Computed values

According to r2SCAN, hexagonal BaRh₃Ga₂ intermetallic (P6/mmm, no. 191) has a volume of 18.3 Å³ per atom.
According to mBEEF, orthorhombic calcium lutetium gallium silicide CaLuGaSi (Amm2, no. 38) (remark: doubtful: it includes the strain energy of another functional's geometry) has a formation energy of -0.54 eV per atom.
According to TM, tetragonal Al₂SbAs (P4/mmm, no. 123) (+1.2% uniaxial strain along [110]) has a volume of 20.5 Å³ per atom.
According to MACE-MPA-0 (machine-learned potential), rhombohedral Ta₄Cr intermetallic (R3̄m, no. 166) has a volume of 16.7 Å³ per atom.
At the rVV10 level, rhombohedral Bi₂Sb₂S₃ (R3̄m, no. 166) (remark: without LO-TO splitting) shows a highest zone-center phonon frequency of 232 cm⁻¹.
At the r2SCAN level, trigonal InAl₂AsSb₂ (P3m1, no. 156) (remark: without LO-TO splitting) shows a highest zone-center phonon frequency of 331 cm⁻¹.
As measured, CdS (P63mc) has a band gap of 2.42 eV (wurtzite, at Γ). According to HSE06, wurtzite cadmium sulfide (P6₃mc, no. 186) has a calculated band gap of 2.21 eV.
According to SG4, Ta2MoZn (P4/mmm) has a density of states within about 0.2 eV of the Fermi level of 0.384 states/eV per atom.
According to PBEsol, monoclinic KSeO₂H (P2₁/m, no. 11) has a density of 3.017 g/cm³, a mean distance to the nearest neighbour of 1.847 Å, a lattice constant a of 4.012 Å, a lattice constant b of 6.178 Å, a lattice constant c of 6.842 Å and a β of the conventional cell of 101.3 °.
In experiments on unstrained BaNb2O6 (P21/c), the volume is 13.86 Å³/atom (diffraction). At the PBEsol level, monoclinic barium metaniobate (C2/m, no. 12) (-1.6% uniaxial strain along [001]) shows a volume of 15.3 Å³ per atom.
According to PBEsol, TiIrCu4 (F-43m) has a resistivity at 300 K of 42.6 μΩ cm.
According to r2SCAN, orthorhombic magnesium cadmium telluride MgCd₅Te₆ (C222, no. 21) has a volume of 35.0 Å³ per atom.
According to PBEsol+DMFT, VInSbF6 (P3) (-1% biaxial strain in the (0001) plane) has a largest lasting moment of a d shell in the paramagnet of 2.971 μB and a largest instantaneous moment of a d shell of 3.005 μB.
According to mBEEF, monoclinic InGaAl₂Sb₂As₂ (Cm, no. 8) has a calculated band gap of 0.67 eV.
At the HSE06 level, orthorhombic FeRuGa₆ intermetallic (Pmn2₁, no. 31) shows a highest zone-centre vibration of the computed cell of 334.3 cm⁻¹ and an energy of mixing from FeGa3 and RuGa3 in the P42/mnm structure of 4.837 meV/atom.
At the PBEsol level, monoclinic Hf₂Nb₇ intermetallic (C2/m, no. 12) shows a density of states within about 0.4 eV of the Fermi level of 1.367 states/eV per atom, a shear modulus (Hill average) of 37.27 GPa, a Young's modulus (Hill average) of 103.8 GPa, a highest zone-centre vibration of the computed cell of 189.2 cm⁻¹, a Poisson's ratio (Hill average) of 0.392 and a longitudinal speed of sound in a polycrystal of 4.545 km/s.
At the r2SCAN level, rhombohedral MgYScHfO₆ (R3, no. 146) (remark: without LO-TO splitting) shows a highest zone-center phonon frequency of 674 cm⁻¹.
According to PET-MAD-S 1.6 (machine-learned potential), Ag2ScPd2 (C2/m) has a lowest optical phonon at the zone centre (negative if imaginary) of 104.1 cm⁻¹.
At the r2SCAN+D3(BJ) level, monoclinic Bi₈Te₃S₉ (Pm, no. 6) shows a hole mass (harmonic mean over directions) of 0.534 m_e and a highest zone-centre vibration of the computed cell of 290.7 cm⁻¹.
At the vdW-DF-cx level, triclinic cadmium magnesium zinc telluride Cd₂Mg₃ZnTe₆ (P1, no. 1) shows a volume of 33.6 Å³ per atom.
When Ge (Fd-3m) is measured, the volume is 22.64 Å³/atom (298 K, diffraction). According to optB88-vdW, lonsdaleite germanium has a volume of 24.2 Å³ per atom.
According to N12, rhombohedral cadmium zinc indium oxide CdZn₂In₂O₆ (R3m, no. 160) (at 2.5 GPa) has a calculated band gap of 0.89 eV.
At the r2SCAN level, orthorhombic manganese aluminum (Cmcm, no. 63) shows a lowest optical phonon at the zone centre (negative if imaginary) of 96.24 cm⁻¹.
According to r2SCANh, tetragonal gallium aluminum nitride GaAlN₂ (P4̄m2, no. 115) (-0.8% biaxial strain in the (001) plane) has a calculated band gap of 4.01 eV.